formula & symmetry & system & method & remark & result & measured \\
\hline
LiICl2 & P63/mmc, no. 194 & - & revM11 & - & calculated Eg 7.17 eV & - \\
ZrTiPdPtSi2 & I212121, no. 24 & - & r2SCAN+D3(BJ) & - & heat of formation -0.92 eV/atom & - \\
Pt4Cd & R-3m, no. 166 & - & HSE06 & - & density of states N(E) averaged over approximately EF ± 0.2 eV 0.828 states/eV per atom & - \\
RbCrSe2 & R3m, no. 160 & - & PBEsol & - & maximum site-projected spin moment 2.977 μB & - \\
barium molybdate & I41/amd, no. 141 & - & PBEsol & - & elastic constant C33 143.0 GPa; elastic constant C44 14.87 GPa; ν_VRH 0.378; aggregate compressional wave velocity VP 4.167 km s⁻¹; S-wave velocity of the polycrystalline material 1.846 km s⁻¹; Debye temperature derived from elastic moduli 233.5 K & BaMoO4 (I41/a): Debye temperature 295 K (calorimetric, relaxation calorimetry at very low temperatures) \\
ZrCuSn & P63/mmc, no. 194 & - & PBEsol & - & S-wave velocity of the polycrystalline material 2.847 km s⁻¹; Debye temperature derived from elastic moduli 359.0 K & - \\
NbRuSi & P-6m2, no. 187 & (10-10)-plane biaxial strain: +1% & rev-vdW-DF2 & - & average volume per atom 15.2 Å³/atom & - \\
Sr2ZnO3 & Imm2, no. 44 & - & HSE06 & - & calculated Eg 2.79 eV & - \\
KClF2 & R-3m, no. 166 & - & r2SCAN & - & average ε∞ 2.038; zero-frequency electronic refractive index (directional average) 1.427; ne − no 0.268 & - \\
Na2Pb2S3 & C2/m, no. 12 & - & optB88-vdW & doubtful: it includes the strain energy of another functional's geometry & heat of formation -0.90 eV/atom & - \\
ordered Sr0.25Ca0.75S & P4/mmm, no. 123 & +1.5% uniaxial strain parallel to [110] & PBEsol & - & average volume per atom 23.7 Å³/atom & - \\
CaBi2S4 & R-3m & - & SevenNet-l3i5+D3(BJ) (machine-learned potential) & - & elastic constant C44 27.44 GPa; ν_VRH 0.266 & - \\
TiSiC2 & R3m, no. 160 & +0.5% uniaxial strain parallel to [0001] & HSE06 & - & calculated Eg 2.05 eV & - \\
potassium hexafluoroarsenate & R-3, no. 148 & - & r2SCAN & - & static εr 5.2 & - \\
ordered CdSe0.5Te0.5 & P4/mmm, no. 123 & - & r2SCAN & - & average volume per atom 25.6 Å³/atom & - \\
CdZn5S3Te3 & P3m1 & - & HSE06 & - & calculated Eg 0.62 eV & - \\
strontium pyrovanadate & C2/m, no. 12 & - & r2SCAN-L & - & calculated minimum direct energy gap 3.572 eV & Sr2V2O7 (P-1): band gap 2.97 eV (powder, UV-visible absorption edge) \\
InGaAlP3 & P3m1, no. 156 & (0001)-plane biaxial strain: +1.5% & PBEsol & - & strain energy Es 4.857 meV per atom; avg. in-plane stress (+ = tension) 2.374 GPa & - \\
Co2CdGe2 & P-3m1, no. 164 & - & PBEsol & - & elastic constant C33 334.1 GPa; elastic constant C44 31.92 GPa; ν_VRH 0.368; aggregate compressional wave velocity VP 4.619 km s⁻¹; S-wave velocity of the polycrystalline material 2.111 km s⁻¹; Debye temperature derived from elastic moduli 289.5 K & - \\
MgFe2O3 & C2/m, no. 12 & - & r2SCAN & not the ground state; doubtful: the result may have an error that comes from the set-up or the analysis & maximum zone-centre vibrational frequency of the computational cell 534.9 cm^-1 & - \\
CaSn2Se3 & P-3m1, no. 164 & - & r2SCAN & - & hole conductivity effective mass (directional harmonic mean) 0.170 m_0 & - \\
MgPtPd2 & P4/mmm, no. 123 & (001)-plane biaxial strain: +1% & vdW-DF-cx & without LO-TO splitting & maximum zone-center phonon frequency (no LO-TO splitting) 281 cm^-1 & - \\
A15 V3Pd & Pm-3n, no. 223 & - & HSEsol & - & calculated Eg 0.00 eV & band gap 0 eV (A15, a metal, no gap) \\
Ba2Rh & P63mc & - & r2SCAN+SOC & - & density of states N(E) averaged over approximately EF ± 0.2 eV 0.668 states/eV per atom & - \\
CaMgScAg3 & I4/mmm, no. 139 & - & HSE12s & - & average volume per atom 21.9 Å³/atom & - \\
In3VSe4 & I-43m, no. 217 & - & r2SCAN+SOC & - & calculated minimum direct energy gap 1.413 eV & - \\
ordered CuIn0.5Ga0.5Se2 & I-4, no. 82 & - & HSE06 & - & calculated Eg 1.14 eV & - \\
Ti3W2V & P4/mmm & - & LDA & not the ground state; doubtful & density of states N(E) averaged over approximately EF ± 0.2 eV 1.771 states/eV per atom & - \\
CoNiSn4 & R-3m, no. 166 & - & PBEsol & - & average volume per atom 19.4 Å³/atom & - \\
Zr2InC & R3m, no. 160 & - & PBEsol & - & density of states N(E) averaged over approximately EF ± 0.2 eV 0.300 states/eV per atom; mean Fermi velocity ⟨vF⟩ 5.387 10⁵ m/s & - \\
Ti2VCN2 & I4/mmm & - & optB88-vdW & - & calculated Eg 0.00 eV & - \\
Cs3AuI2 & I4/mmm, no. 139 & - & HSE06 & - & electron effective mass 0.55 m_0 & - \\